Simulation summary

formula & symmetry & observed & theory & remark & maximum zone-center phonon frequency (no LO-TO splitting) [1/cm] \\
\hline
rock-salt rubidium fluoride & - & highest zone-centre phonon 156 cm⁻¹ (far-infrared reflection) & HSE06+D3 & without LO-TO splitting & 165 \\
lithium metagermanate & Cmc2$_{1}$, #36 & - & revPBE+D3 & without LO-TO splitting & 784 \\
nine-layer rhombohedral barium ruthenium trioxide & - & highest zone-centre phonon 625 cm⁻¹ (9-layer polytype, single crystal, 300 K, Raman scattering) & vdW-DF3-opt2 & without LO-TO splitting & 657 \\
rock-salt cadmium monoxide & - & highest zone-centre phonon 262 cm⁻¹ (rocksalt, infrared measurements) & revPBE & without LO-TO splitting & 213 \\
sulvanite Cu3VS4 & P-43m & - & PET-OMAD, harmonic, on a structure that the potential relaxed and DFT didn't & without LO-TO splitting & 440 \\
cubic tricopper nitride & - & Cu3N (cubic anti-ReO3, Pm-3m): highest zone-centre phonon 629.1 cm⁻¹ (film, FTIR reflectivity and transmissivity) & DFT (LDA) & without LO-TO splitting & 703 \\
carbon & Fd$\bar{3}$m, #227 & highest zone-centre phonon 1332 cm⁻¹ (diamond, single crystal, Raman) & PBE0 & without LO-TO splitting & 1375 \\
KEuGeS$_{4}$ & P2$_{1}$, #4 & - & revPBE & without LO-TO splitting & 380 \\
1T-platinum disulphide & - & PtS2 (P-3m1): highest zone-centre phonon 343 cm⁻¹ (film, Raman) & HSEsol & without LO-TO splitting & 354 \\
silicon diphosphate & Pa$\bar{3}$, #205 & highest zone-centre phonon 1234 cm⁻¹ (cubic, polycrystal, Ag mode, Raman spectroscopy) & AM05 & without LO-TO splitting & 1331 \\
1T-zirconium disulphide & - & highest zone-centre phonon 334 cm⁻¹ (1T trigonal, 300 K, micro-Raman spectroscopy) & vdW-DF2 & without LO-TO splitting & 301 \\
bismuth tellurium iodide & P3m1, #156 & highest zone-centre phonon 150 cm⁻¹ (trigonal layered ambient-pressure phase, single crystal, polarised Raman spectroscopy) & rVV10 & without LO-TO splitting & 142 \\
wakefieldite (yttrium vanadate) & - & highest zone-centre phonon 891 cm⁻¹ (powder, FT-Raman) & revTPSS & without LO-TO splitting & 888 \\
rutile magnesium difluoride & - & highest zone-centre phonon 515 cm⁻¹ (polarized Raman scattering at room temperature) & RPBE & without LO-TO splitting & 468 \\
potassium lead chloride & P2$_{1}$/c, #14 & - & revPBE+D3 & it relaxed far from the starting structure; without LO-TO splitting & 214 \\
zinc-blende ZnS & F$\bar{4}$3m, #216 & highest zone-centre phonon 278 cm⁻¹ (at 16 K, by Raman scattering) & DFT (LDA) & without LO-TO splitting & 291 \\